Calculated properties

PBE0 predicts that chalcopyrite CuGaTe2 has a theoretical smallest direct gap of 1.746 eV. Measurements on CuGaTe2 (I-42d) find a band gap of 1.24 eV (at about 300 K).
SevenNet-l3i5 (machine-learned potential) gives Ba3HfSn2O9 (P4/mmm) a volume of 14.7 Å³/atom.
LDA predicts that CuGaF2Cl2 (P4mm) has a volume of 14.5 Å³/atom.
PBE predicts that MgZn4O5 (Cm) (under biaxial strain of -2% in the (100) plane) has a longest distance from O to its first shell of neighbours of 2.002 Å and a strain normal to the (100) plane of 2.111 %.